Computed values

SnGe4 (Imma), +1.2% biaxial strain in the (100) plane | DFT (r2SCAN) | volume: 25.6 Å³ per atom
Ag2Cl6PbSr (R-3), pressure: 1.5 GPa | SCAN+rVV10 | volume: 26.6 Å³ per atom
Al3Hf2Mo (R-3m) | DFT-PBEsol | volume: 17.2 Å³ per atom
IrPdCuAl (F-43m), +0.5% uniaxial strain along [110] | DFT-PBEsol | volume: 13.2 Å³ per atom
Ca2LiRh3 (R-3m) | hybrid DFT (HSE06) | volume: 18.0 Å³ per atom
β-hafnium molybdate (C2/c) | hybrid DFT (HSE06) | volume: 13.0 Å³ per atom
Al4Cu3Ti (P4/mmm) | SevenNet-l3i5 (machine-learned potential) (remark: doubtful: it relaxed to a cell whose proportions differ from the given one's by over 8%) | volume: 14.2 Å³ per atom
InN3Sc2 (P-3m1), uniaxial [0001] strain of +0.5% | rSCAN | volume: 11.9 Å³ per atom
AgSbSn (Pmc21) | PET-OMat-S (machine-learned potential) | volume: 25.2 Å³ per atom
Al2Cu3Ti (P4/mmm) | hybrid DFT (HSE06) | volume: 13.6 Å³ per atom
CdHg2S3TeZn (Amm2) | DFT-PBEsol | volume: 25.7 Å³ per atom
CdHg3O4 (Pm) | rVV10 | volume: 16.2 Å³ per atom
CaLaRhCu (Amm2) | DFT-PBEsol | volume: 22.6 Å³ per atom
AlBiCd2O6 (R3) | MACE-MPA-0 (machine-learned potential) | volume: 12.3 Å³ per atom
TaN (tantalum(III) nitride) (I41md), +2.4% (001) biaxial strain | SevenNet-l3i5 (machine-learned potential) | volume: 11.3 Å³ per atom; vs experiment: unstrained TaN (P6/mmm): volume 11.28 Å³/atom (diffraction)
CdIn2Ni9 (P-3m1) | HISS (remark: doubtful: the cell isn't fully relaxed) | volume: 14.4 Å³ per atom